| formula | symmetry | case | functional | remark | result | experiment |
|---|---|---|---|---|---|---|
| fluorite-type PtAl2 | - | - | r2SCAN meta-GGA | - | shear modulus 45 GPa; Young's modulus 123 GPa | - |
| Rh3Si7 | Im-3m | (211) surface | r2SCAN meta-GGA | - | work function 4.75 eV | - |
| hübnerite (MnWO4) | - | - | HSE06 hybrid DFT | - | theoretical least direct gap 3.26 eV; theoretical band gap with spin-orbit coupling 3.15 eV | - |
| orthorhombic Zn2VN3 | No. 36 | neutral N monovacancy | r2SCAN meta-GGA | - | change of the net moment by a vacancy 1 μB | - |
| triclinic TiTa2O6 | No. 2 | (01-1) face | r2SCAN meta-GGA | - | surface energy 1.39 J/m² | - |
| monoclinic Al5As3Se3 | No. 8 | - | r2SCAN+rVV10 | - | energy of formation -0.76 eV per atom | - |
| Sr5Ta4O15 | P-3m1 | - | HSE06 hybrid DFT | - | bulk modulus in HSE06 135 GPa; shear modulus in HSE06 57 GPa; Young's modulus in HSE06 150 GPa | - |
| orthorhombic Zr2BN | No. 63 | Ag interstitial defect | r2SCAN meta-GGA | with one B atom pushed out of its site | volume that one added Ag atom takes up 24.3 Å³ | - |
| CaCu4Ga2 | P42/mnm | - | r2SCAN meta-GGA | - | volume 15.2 Å³ per atom | - |
| orthorhombic BaCdSe2 | No. 62 | (212) face | r2SCAN+rVV10 | - | surface energy 0.59 J/m² | - |
| rhombohedral YTaC2 | No. 166 | - | r2SCAN meta-GGA | - | density 9.27 g/cm³; energy above competing phases -13 meV/atom; cohesive energy 7.46 eV/atom; states at Fermi level 0.14 per eV per atom | - |
| monoclinic Ti3Ta2C4 | No. 12 | (31-2) face | PET-MAD | - | adsorption energy of whole CO by a learned potential, which relaxed the structures -3.01 eV | - |
| monoclinic ScBO3 | No. 15 | - | r2SCAN meta-GGA | - | theoretical least direct gap 4.89 eV | - |
| hexagonal CaHgPb | No. 186 | - | r2SCAN+rVV10 | - | elongation of the equilibrium shape 1; flatness of the equilibrium shape 1.1; mean surface energy of the equilibrium shape 0.74 J/m²; formation energy of a 5 nm particle -0.371 eV per atom; sphericity of the equilibrium shape 0.95 | - |
| tetragonal Tl4Sb | No. 124 | - | r2SCAN+rVV10 | - | bulk modulus 28 GPa | - |
| Ag2CuPTe4 | I-4 | (312) surface | r2SCAN+rVV10 | - | surface energy 0.43 J/m² | - |
| orthorhombic Lu2Cu2Ga3 | No. 65 | (010) face | r2SCAN meta-GGA | on (010), N next to Lu, H to Ga and Lu | barrier to splitting adsorbed NH3 in r2SCAN 0.97 eV; transition-state energy for splitting NH3 in r2SCAN -0.095 eV; energy of NH3's fragments side by side in r2SCAN -0.88 eV | - |
| monoclinic Cu2HgSiTe3S | No. 8 | - | r2SCAN+rVV10 | - | volume 25.2 Å³ per atom | - |
| tetragonal Ba4Bi2O | No. 139 | - | r2SCAN meta-GGA | - | share of the equilibrium shape on {001} 37.2 % | - |
| CCTO (CaCu3Ti4O12) | - | - | DFT (PBEsol) | - | shear modulus 113 GPa; Young's modulus 291 GPa | Young's modulus = 256 GPa (powder, instrumented indentation) |
| monoclinic NbV5C3 | No. 12 | - | r2SCAN meta-GGA | - | net moment 0.00 μB per atom | - |
| SrCO | I4mm | - | r2SCAN meta-GGA | - | volume 16.2 Å³ per atom | - |
| orthorhombic Ca2BiO2(AsO4) | No. 36 | - | r2SCAN meta-GGA | - | energy of formation -2.31 eV per atom | - |
| tetragonal LuOI | No. 129 | (001) face | r2SCAN+rVV10 | - | semilocal electron affinity 2.78 eV; semilocal ionisation energy 6.42 eV | - |
| tetragonal Ga2BiP | No. 115 | - | r2SCAN+rVV10 | - | energy of formation -0.14 eV per atom | - |
| monoclinic SnNb2O6 | No. 15 | - | r2SCAN meta-GGA | - | volume 13.0 Å³ per atom | volume = 12.87 Å³/atom (diffraction) |
| rhombohedral Cs2Pd2Au | No. 166 | - | r2SCAN meta-GGA | the magnetic order is undecided | net moment 0.05 μB per atom | - |
| Ti2SiC MAX phase | - | (10-12) face | DFT (PBEsol) | - | work function 3.42 eV | - |
| tetragonal SrSc2O2 | No. 139 | (103) face | r2SCAN+rVV10 | - | work function 2.95 eV | - |
| tetragonal KZn4As2P | No. 123 | - | r2SCAN meta-GGA | - | volume 21.0 Å³ per atom | - |
| white P | No. 2 | - | an optimally tuned hybrid (PBE-based) | - | theoretical excess of the least direct gap over the band gap, by the optimally tuned hybrid 0.03 eV; tuned share of exact exchange at short range 42.3 %; spread of the Wannier function that it's tuned on 3.67 Å² | - |
| Sc3Ga2Ge3 | I4cm | (211) surface | r2SCAN meta-GGA | - | surface energy 1.03 J/m² | - |